1. GdNi4C [P6/mmm, #191]: PBE+U a-axis length 5.039 Å, length of lattice vector c 6.757 Å
2. Cs3BrI2 [P4/mmm, #123]: GGA-PBEsol a-axis length 4.423 Å, length of lattice vector c 13.30 Å, density ρ 4.675 g/cm³, mean nearest-neighbour (NN) spacing 3.811 Å
3. Ti2MoWCN [Imm2, #44]: GGA-PBE a-axis length 4.196 Å, cell length b 4.277 Å, length of lattice vector c 8.470 Å, density ρ 8.773 g/cm³, mean nearest-neighbour (NN) spacing 2.044 Å, shortest center-to-vertex distance in the C coordination polyhedron 2.059 Å
4. GdMn6Sn6 [P6/mmm, #191]: PBE+U a-axis length 5.460 Å, length of lattice vector c 9.004 Å [expt.: a = 5.535, c = 9.029 Å]
5. CaCo2CO [Fmmm, #69], at 2 GPa: GGA-PBE a-axis length 7.465 Å, cell length b 8.627 Å, length of lattice vector c 8.746 Å, density ρ 4.386 g/cm³, mean nearest-neighbour (NN) spacing 1.994 Å, shortest center-to-vertex distance in the Ca coordination polyhedron 2.947 Å
6. Ti3Co3Ge2Si [P-6, #174]: GGA-PBEsol a-axis length 6.033 Å, length of lattice vector c 3.726 Å, density ρ 6.982 g/cm³, mean nearest-neighbour (NN) spacing 2.397 Å, shortest center-to-vertex distance in the Si coordination polyhedron 2.289 Å, maximum first-shell Si–neighbour separation r_max 2.558 Å
7. TiSn3S4Se4 [P3m1, #156], -1% uniaxial strain along [0001]: PBE+D3(BJ) a-axis length 3.684 Å, length of lattice vector c 23.37 Å, density ρ 5.128 g/cm³, mean nearest-neighbour (NN) spacing 2.599 Å, shortest center-to-vertex distance in the Sn coordination polyhedron 2.582 Å, maximum first-shell Sn–neighbour separation r_max 2.687 Å
8. ordered Sn0.125Si0.875 [Amm2, #38], at 1.5 GPa: GGA-PBEsol a-axis length 3.910 Å, cell length b 7.840 Å, length of lattice vector c 11.10 Å, density ρ 3.079 g/cm³, mean nearest-neighbour (NN) spacing 2.366 Å, mean Sn-site bond distance (CN = 4) 2.505 Å
9. Ag3SI (silver sulfide iodide) [R3, #146]: r²SCAN a-axis length 6.915 Å, length of lattice vector c 8.541 Å, density ρ 6.796 g/cm³, mean nearest-neighbour (NN) spacing 2.639 Å [expt.: a = 6.904, c = 8.456 Å (diffraction); Ag3SI (β, Pm-3m): density 6.86 g/cm³ (single crystal, measured density)]
10. TaNb2CN2 [Imm2], -1.5% biaxial strain in the (001) plane: r²SCAN a-axis length 3.072 Å, cell length b 4.322 Å, length of lattice vector c 9.768 Å, density ρ 10.42 g/cm³, mean nearest-neighbour (NN) spacing 2.146 Å, shortest center-to-vertex distance in the C coordination polyhedron 2.112 Å
11. Ba3Ti2SnO9 [Cmm2, #35], -1.2% uniaxial strain along [010]: r²SCAN a-axis length 5.706 Å, cell length b 16.89 Å, length of lattice vector c 4.144 Å, density ρ 6.408 g/cm³, mean nearest-neighbour (NN) spacing 2.112 Å, shortest center-to-vertex distance in the O coordination polyhedron 1.834 Å
12. MoBC [P-6m2, #187]: DFT-LDA a-axis length 2.792 Å, length of lattice vector c 3.658 Å, density ρ 7.987 g/cm³, mean nearest-neighbour (NN) spacing 1.887 Å
13. D03 triiron aluminide, at 12 GPa: GGA-PBEsol a-axis length 5.562 Å, density ρ 7.507 g/cm³, mean nearest-neighbour (NN) spacing 2.409 Å, shortest interatomic distance involving Fe 2.409 Å [expt.: Fe3Al (DO3, Fm-3m) at ambient pressure: a = 5.78 Å (given for 25-35 at.% Al); Fe3Al (Fm-3m) at ambient pressure: density 6.72 g/cm³]
14. CoPd3GeSi3 [Pm, #6], +2% biaxial strain in the (001) plane: GGA-PBEsol a-axis length 5.609 Å, cell length b 3.431 Å, length of lattice vector c 5.952 Å, density ρ 7.756 g/cm³, mean nearest-neighbour (NN) spacing 2.374 Å, shortest center-to-vertex distance in the Ge coordination polyhedron 2.389 Å
15. ordered Ga0.5Al0.5BN2 [Cm, #8], +1.5% uniaxial strain along [001]: GGA-PBEsol a-axis length 10.53 Å, cell length b 2.818 Å, length of lattice vector c 5.090 Å, density ρ 4.344 g/cm³, mean nearest-neighbour (NN) spacing 1.668 Å, shortest center-to-vertex distance in the B coordination polyhedron 1.525 Å
16. In3PAs2 [P63mc, #186]: GGA-PBEsol a-axis length 4.244 Å, length of lattice vector c 20.96 Å, density ρ 5.337 g/cm³, mean nearest-neighbour (NN) spacing 2.590 Å
17. ordered RuGe0.75Si0.25 [R3, #146]: r²SCAN a-axis length 6.849 Å, length of lattice vector c 8.277 Å, density ρ 9.635 g/cm³, mean nearest-neighbour (NN) spacing 2.425 Å, shortest center-to-vertex distance in the Ru coordination polyhedron 2.404 Å, maximum first-shell Ru–neighbour separation r_max 2.991 Å
18. ordered Zr0.5Ti0.5CoSi2 [Pm, #6], +1% biaxial strain in the (100) plane: GGA-PBEsol a-axis length 4.965 Å, cell length b 3.794 Å, length of lattice vector c 5.707 Å, density ρ 5.705 g/cm³, mean nearest-neighbour (NN) spacing 2.413 Å, shortest center-to-vertex distance in the Co coordination polyhedron 2.332 Å
19. Ge2Y2Te5 [P-3m1], -0.75% biaxial strain in the (0001) plane: rVV10 a-axis length 4.332 Å, length of lattice vector c 17.66 Å, density ρ 5.561 g/cm³, mean nearest-neighbour (NN) spacing 3.024 Å, shortest center-to-vertex distance in the Y coordination polyhedron 2.989 Å, maximum first-shell Y–neighbour separation r_max 3.244 Å
20. WReS2Se2 [P-6m2, #187]: PBE+D3(BJ) a-axis length 3.260 Å, length of lattice vector c 12.16 Å, density ρ 8.782 g/cm³, mean nearest-neighbour (NN) spacing 2.460 Å, shortest center-to-vertex distance in the W coordination polyhedron 2.531 Å, maximum first-shell W–neighbour separation r_max 2.531 Å
21. YB6 (yttrium hexaboride) [Pm-3m, #221], +2.25% biaxial strain in the (111) plane: r²SCAN a-axis length 4.117 Å, density ρ 3.664 g/cm³, mean nearest-neighbour (NN) spacing 1.823 Å, shortest center-to-vertex distance in the Y coordination polyhedron 2.919 Å, maximum first-shell Y–neighbour separation r_max 3.069 Å, out-of-plane strain ε⊥ for the (111) orientation -2.591 % [expt.: unstrained YB6 (D2_1 (CaB6 type), Pm-3m): a = 4.07 Å; unstrained YB6 (cubic, Pm-3m): density 3.72 g/cm³]
22. InAlS3 [P63/mmc, #194], at 6 GPa: GGA-PBE a-axis length 3.891 Å, length of lattice vector c 15.06 Å, density ρ 4.003 g/cm³, mean nearest-neighbour (NN) spacing 2.386 Å, average first-shell bond length around the S site 2.310 Å
23. Ti4V3MoN4 [Pmm2, #25], -1.5% biaxial strain in the (010) plane: GGA-PBEsol a-axis length 3.868 Å, cell length b 4.221 Å, length of lattice vector c 8.392 Å, density ρ 6.015 g/cm³, mean nearest-neighbour (NN) spacing 1.961 Å, shortest center-to-vertex distance in the N coordination polyhedron 1.938 Å
24. SnGeSe4 [P21/c], +1.6% uniaxial strain along [010]: GGA-PBEsol a-axis length 6.762 Å, cell length b 6.756 Å, length of lattice vector c 6.842 Å, density ρ 5.415 g/cm³, mean nearest-neighbour (NN) spacing 2.561 Å, shortest center-to-vertex distance in the Ge coordination polyhedron 2.777 Å
25. Hf2Zr3MoN6 [Cm, #8], -2.25% biaxial strain in the (100) plane: GGA-PBE a-axis length 12.46 Å, cell length b 3.051 Å, length of lattice vector c 7.547 Å, density ρ 9.923 g/cm³, mean nearest-neighbour (NN) spacing 2.205 Å, shortest center-to-vertex distance in the Hf coordination polyhedron 2.197 Å
26. Si6Ge3CSn2 [Cm]: r²SCAN a-axis length 17.00 Å, cell length b 3.897 Å, length of lattice vector c 7.822 Å, density ρ 4.184 g/cm³, mean nearest-neighbour (NN) spacing 2.284 Å, β (conventional cell) 103.1 °
27. BaPbNb2O6 [P4/mmm, #123], at 10 GPa: r²SCAN a-axis length 4.013 Å, length of lattice vector c 8.034 Å, density ρ 8.039 g/cm³, mean nearest-neighbour (NN) spacing 2.171 Å, mean Pb-site bond distance (CN = 12) 2.830 Å
28. anti-NiAs-type niobium nitride, +1.6% biaxial strain in the (0001) plane: GGA-PBE a-axis length 3.030 Å, length of lattice vector c 5.523 Å, density ρ 8.087 g/cm³, mean nearest-neighbour (NN) spacing 2.229 Å, shortest center-to-vertex distance in the Nb coordination polyhedron 2.229 Å, maximum first-shell Nb–neighbour separation r_max 2.229 Å [expt.: unstrained NbN (NaCl type, Fm-3m): density 8.371 g/cm³ (298 K, theoretical, from lattice constants); unstrained NbN (δ', hexagonal, P63/mmc): a = 2.965, c = 5.535 Å]
29. SnSi2O6 [C2, #5]: DFT-LDA a-axis length 9.036 Å, cell length b 4.769 Å, length of lattice vector c 5.610 Å, density ρ 3.721 g/cm³, mean nearest-neighbour (NN) spacing 1.654 Å, β (conventional cell) 90.63 °
30. HfW3S4O4 [Cmmm, #65]: GGA-PBE a-axis length 6.986 Å, cell length b 8.566 Å, length of lattice vector c 6.108 Å, density ρ 8.379 g/cm³, mean nearest-neighbour (NN) spacing 2.169 Å
31. Bi2ScAlO6 [P4/mmm, #123], at 3 GPa: GGA-PBEsol a-axis length 3.900 Å, length of lattice vector c 7.661 Å, density ρ 8.349 g/cm³, mean nearest-neighbour (NN) spacing 2.051 Å, shortest center-to-vertex distance in the Al coordination polyhedron 1.794 Å, maximum first-shell Al–neighbour separation r_max 1.950 Å
32. HfZrMo2N4 [Pmm2]: r²SCAN a-axis length 2.996 Å, cell length b 5.566 Å, length of lattice vector c 5.207 Å, density ρ 9.898 g/cm³, mean nearest-neighbour (NN) spacing 2.208 Å